formula  space group  method  result  observed
rhombohedral Al₃Au₆Sr₂  R3̄c  DFT (r2SCAN)  magnitude of e²qQ/h at the Al site 4.84 MHz; highest pure quadrupole resonance frequency of aluminum 1.38 MHz  -
Tl-2212 (TBCCO-2212)  -  r2SCAN+U  magnitude of e²qQ/h at the Cu site 29.2 MHz; highest pure quadrupole resonance frequency of copper 14.6 MHz  -
Na2Sr2Tl  I4/mmm  DFT (r2SCAN)  magnitude of e²qQ/h at the Sr site 11.4 MHz; highest pure quadrupole resonance frequency of strontium 1.91 MHz; V_zz at the Tl nucleus -12.0 ×10²¹ V/m²; EFG asymmetry parameter η at the Tl site 0.00  -
orthorhombic SrEuO₄B  Pnma  DFT (r2SCAN)  magnitude of e²qQ/h at the B site 2.63 MHz; highest pure quadrupole resonance frequency of boron 1.32 MHz  -
orthorhombic Bi₂InRbCs₂  Ibam  r2SCAN+rVV10  magnitude of e²qQ/h at the Rb site 17.9 MHz; highest pure quadrupole resonance frequency of rubidium 9.52 MHz; V_zz at the In nucleus 0.87 ×10²¹ V/m²; EFG asymmetry parameter η at the In site 0.69; magnitude of e²qQ/h at the In site 16.2 MHz; highest pure quadrupole resonance frequency of indium 2.59 MHz  -
orthorhombic Bi₃TiLa  Pbcm  r2SCAN+rVV10  magnitude of e²qQ/h at the Ti site 19.8 MHz; highest pure quadrupole resonance frequency of titanium 4.22 MHz  -
orthorhombic Pd₂MgSi  Pnma  DFT (r2SCAN)  magnitude of e²qQ/h at the Pd site 77.6 MHz; highest pure quadrupole resonance frequency of palladium 21.2 MHz; V_zz at the Si nucleus 1.83 ×10²¹ V/m²; EFG asymmetry parameter η at the Si site 0.67  -
tetragonal SnV₂Ta  P4/mmm  DFT (r2SCAN)  magnitude of e²qQ/h at the V site 4.59 MHz; highest pure quadrupole resonance frequency of vanadium 0.984 MHz; V_zz at the Sn nucleus -10.3 ×10²¹ V/m²; EFG asymmetry parameter η at the Sn site 0.00  -
orthorhombic Sr₂Cr₂F₁₀·H₂O  Cmce  r2SCAN+U  magnitude of e²qQ/h at the H site 0.223 MHz; highest pure quadrupole resonance frequency of hydrogen 0.175 MHz  -
tetragonal SnRhSbO₆  P4₂nm  DFT (r2SCAN)  magnitude of e²qQ/h at the Sb site 65.8 MHz; highest pure quadrupole resonance frequency of antimony 18.3 MHz  -
Cs2BiInCl6  P21/c  r2SCAN+rVV10  magnitude of e²qQ/h at the Bi site 18.5 MHz; highest pure quadrupole resonance frequency of bismuth 3.05 MHz; V_zz at the In nucleus 0.98 ×10²¹ V/m²; EFG asymmetry parameter η at the In site 0.34; magnitude of e²qQ/h at the In site 18.3 MHz; highest pure quadrupole resonance frequency of indium 3.03 MHz  -
AlB2-type Ga₂Ba  P6/mmm  DFT (r2SCAN)  magnitude of e²qQ/h at the Ga site 14.4 MHz; highest pure quadrupole resonance frequency of gallium 7.19 MHz  quadrupole coupling = 18.4 MHz (for Ga, for ⁶⁹Ga, by nuclear magnetic resonance, on a powder)
MgV2Ir3  P4/mmm  DFT (r2SCAN)  magnitude of e²qQ/h at the V site 1.00 MHz; highest pure quadrupole resonance frequency of vanadium 0.215 MHz  -
hexagonal Zn₄MgLa  P6/mmm  DFT (r2SCAN)  magnitude of e²qQ/h at the Mg site 1.55 MHz; highest pure quadrupole resonance frequency of magnesium 0.466 MHz; V_zz at the Zn nucleus 3.03 ×10²¹ V/m²; EFG asymmetry parameter η at the Zn site 0.00; magnitude of e²qQ/h at the Zn site 8.93 MHz; highest pure quadrupole resonance frequency of zinc 2.68 MHz  -
monoclinic NH₈LiP₂O₈  P2₁/c  r2SCAN+rVV10  magnitude of e²qQ/h at the N site 0.305 MHz; highest pure quadrupole resonance frequency of nitrogen 0.233 MHz  -
CaPtH6  R-3m  DFT (r2SCAN)  magnitude of e²qQ/h at the H site 0.090 MHz; highest pure quadrupole resonance frequency of hydrogen 0.072 MHz  -